DFT results

We ran HSE06 on BaSrCu (space group I4mm) and found that its near-Fermi-level density of states (DOS, window half-width ≈ 0.2 eV) is 0.917 states/eV per atom, its Fermi-surface average of v_F is 4.010 10⁵ m/s, its G_VRH is 9.18 GPa, its Hill-averaged Young's modulus is 23.04 GPa, its elastic stiffness coefficient c11 is 34.90 GPa and its elastic stiffness coefficient c12 is 6.56 GPa.
When 2H-vanadium ditelluride (space group P6₃/mmc) (keeping the MoTe₂ lattice) is calculated with HSE06, the maximum site-projected spin moment is 1.413 Bohr magnetons.
We ran rev-vdW-DF2 on ZrTe₂Cl₂ (space group C2/m) and found that its near-Fermi-level density of states (DOS, window half-width ≈ 0.4 eV) is 0.204 states/eV per atom.
We ran PBEsol on Si5C3 (space group R3m) (-2% uniaxial strain along [0001]) and found that its near-Fermi-level density of states (DOS, window half-width ≈ 0.2 eV) is 0.171 states/eV per atom, its energy difference ΔE with respect to the unstrained lattice is 3.927 meV atom⁻¹ and its uniaxial stress (+ tensile, − compressive) is -4.217 GPa.
We ran SevenNet-0 (machine-learned potential) on cubic perovskite SrFeO3 (space group Pm-3m) (+3% biaxial strain in the (110) plane) and found that its frequency of the lowest Γ-point optical mode (negative values denote imaginary frequencies) is 85.60 cm^-1.
We ran SevenNet-0+D3(BJ) (machine-learned potential) on barium hexafluoronickelate(IV) (space group R3̄m) ([11̄00] axis strained uniaxially by +2%) and found that its energy difference ΔE with respect to the unstrained lattice is 0.762 meV atom⁻¹ and its uniaxial stress (+ tensile, − compressive) is 0.869 GPa.
When Cd₄Zn₂SeS₃Te₂ (space group C2) (-3% (001) biaxial strain) is calculated with LDA, the computed smallest valence-to-conduction band gap at the same k-point is 0.429 eV.
We ran PBEsol on V4AgCuC2 (space group P-6m2) and found that its frequency of the lowest Γ-point optical mode (negative values denote imaginary frequencies) is 61.37 cm^-1, its 300 K lattice-scattering resistivity in the basal plane is 32.64 uOhm cm, its c-axis electron-phonon resistivity at 300 K is 24.90 uOhm cm, its λ is 0.457 and its electron mean free path at 300 K is 4.117 nm.
We ran PET-OMAD-S (machine-learned potential) on Sn5Se3Te2 (space group C2/m) and found that its E_form is -0.38 eV/atom.
When LiKSO₄ (space group I4̄) (keeping the LiAgSO₄ lattice) is calculated with TM, the computed smallest valence-to-conduction band gap at the same k-point is 5.811 eV.
We ran r2SCAN on V₄NbC₄ (space group I4/m) (remark: without LO-TO splitting) and found that its maximum zone-center phonon frequency (no LO-TO splitting) is 708 cm^-1.
When Hf₂Pd₃Ag (space group P4mm) is calculated with r2SCAN, the E_form is -0.67 eV/atom.
We ran mBEEF on Ti₄CAs₂N (space group P3̄m1) and found that its V/N is 12.8 Å3/atom.
We ran GW (G0W0 from PBEsol) on SrCaZrPbO₆ (space group R3) ([11̄00] axis strained uniaxially by -1.6%) and found that its computed electronic band gap is 3.69 eV.
We ran HSE06 on K₂TeCl₄I₂ (space group I4/mmm) (at 4.5 gigapascals) and found that its computed electronic band gap is 1.83 eV.
When Mg₂Y₂ZnAu₃ (space group I4mm) is calculated with r2SCAN, the frequency of the lowest Γ-point optical mode (negative values denote imaginary frequencies) is 41.55 cm^-1.
We ran PBEsol on Cs₃ReO₄ (space group I4̄2m) and found that its static dielectric constant is 10.1.
When PtNiCuAl₃ (space group P3m1) ([11̄00] axis strained uniaxially by +2.4%) is calculated with HSE06 (remark: doubtful), the energy difference ΔE with respect to the unstrained lattice is 3.605 meV atom⁻¹.
When YScIn2N4 (space group P4/mmm) is calculated with r2SCAN, the computed smallest valence-to-conduction band gap at the same k-point is 0.495 eV.
We ran PBEsol on Mg₂LaZn₂ (space group I4/mmm) (-3% (110) biaxial strain) (remark: doubtful) and found that its energy difference ΔE with respect to the unstrained lattice is 12.98 meV atom⁻¹.
We ran r2SCAN on B₅P₃AsSb (space group R3m) (+3.6% [11̄00]/[0001] shear strain) and found that its average nearest-neighbor distance is 1.995 Å, its shortest P nearest-neighbour distance is 1.920 Å and its d_max from P to its first coordination shell is 2.054 Å.
When CoPd₇ (space group Fm3̄m) is calculated with HSE06, the frequency of the lowest Γ-point optical mode (negative values denote imaginary frequencies) is 86.29 cm^-1.
When Ga6N2P2SbAs (space group P1) is calculated with PET-MAD-S 1.6 (machine-learned potential), the V/N is 18.3 Å3/atom.
We ran HSE06 on Mg3Pb2HgS6 (space group P3m1) (on the lattice of Mg3Cd2HgS6) and found that its computed smallest valence-to-conduction band gap at the same k-point is 2.030 eV.
When gallium(III) selenide (space group I4₁md) is calculated with PBEsol, the E_form is -0.55 eV/atom. Experimentally, Ga2Se3 (phase not stated) has a formation enthalpy of -406 kJ/mol.
We ran GW (G0W0 from HSE06) on NaAlH₂ (space group Cmcm) and found that its computed smallest valence-to-conduction band gap at the same k-point is 2.036 eV.
When ZnHg₃S₄ (space group P4̄3m) is calculated with r2SCAN, the density is 6.790 g/cm^3, the average nearest-neighbor distance is 2.431 Å, the lattice constant a is 5.794 Å, the average bond length from Zn to its 4 closest atoms is 2.350 Å and the average bond length from Hg to its 4 closest atoms is 2.566 Å.
When TiTaSi2 (space group P2/m) (on the lattice of TiTaAl2) is calculated with r²SCAN+SOC, the computed electronic band gap is 0.00 eV.
We ran HSE06 on Ce₂Rh (space group R3̄m) and found that its V/N is 23.1 Å3/atom.
We ran r2SCAN on C49 hafnium disilicide (+1% (010) biaxial strain) and found that its lattice constant a is 3.692 Å, its lattice constant b is 14.47 Å, its lattice parameter c is 3.678 Å, its density is 7.932 g/cm^3, its average nearest-neighbor distance is 2.574 Å and its shortest Hf nearest-neighbour distance is 2.711 Å. In the lab, HfSi2 (Cmcm) shows a = 3.677, b = 14.55, c = 3.649 Å (X-ray diffraction, on the paper's own axes). In the lab, unstrained HfSi2 (Cmcm) shows a density of 8.03 g/cm³ (theoretical density).
When TlVOBr₃Cl (space group P1) is calculated with LDA, the K_0 is 28 GPa.
When PbBrI (space group P2₁/m) is calculated with LDA, the computed smallest valence-to-conduction band gap at the same k-point is 2.237 eV.